Pt7Cu (Fm-3m) / PBEsol / density of states within about 0.2 eV of the Fermi level 1.208 states/eV per atom
monoclinic S (P2_1/c, no. 14) / rev-vdW-DF2 / theoretical smallest direct gap 2.021 eV
hexagonal Zr6CrSb2 (zirconium chromium antimonide) (P-62m, no. 189) / r²SCAN / volume 21.5 Å³/atom
Tl2CdSiS4 (I-42m), on the lattice of Tl2CdGeS4 / GLLB-SC / theoretical band gap 2.41 eV
monoclinic Mo3ZrS7Te (Pm, no. 6) / rev-vdW-DF2 / density of states within about 0.4 eV of the Fermi level 0.367 states/eV per atom
rhombohedral SnS2 (tin sulfide) (R-3m, no. 166), +2.4% uniaxial strain along [1-100] / B1WC / theoretical band gap 2.05 eV [experiment: unstrained SnS2 (P-3m1): band gap = 2.34 eV (indirect absorption edge at 5-300 K)]
rhombohedral KAg2PCl6 (R3, no. 146), +2% biaxial strain in the (0001) plane / WC / theoretical band gap 2.70 eV
orthorhombic Ag-Al compound Ag5Al4 (Immm, no. 71), +1.2% biaxial strain in the (010) plane / EAM (force field) / energy relative to the unstrained cell 2.114 meV/atom / mean in-plane stress, positive in tension 1.631 GPa
hexagonal YRu3AlAs (yttrium ruthenium aluminum arsenide) (P-6m2, no. 187) / PBEsol / density 8.286 g/cm³ / mean distance to the nearest neighbour 2.588 Å / lattice constant a 5.485 Å / lattice constant c 3.800 Å / mean distance from the As site to its 6 nearest neighbours 2.472 Å
monoclinic CaSnCl4 (calcium tin chloride) (C2/m, no. 12) / LDA (remark: doubtful: it includes the strain energy of another functional's geometry) / formation energy -1.86 eV/atom
rhombohedral Rb3K2LiSb2 (rubidium potassium lithium antimonide) (R-3m, no. 166) / AM05 (remark: doubtful: it includes the strain energy of another functional's geometry) / formation energy -0.38 eV/atom
tetragonal Na2BaIrO4 (sodium barium iridium oxide) (I-4m2, no. 119) / PBEsol / formation energy -1.60 eV/atom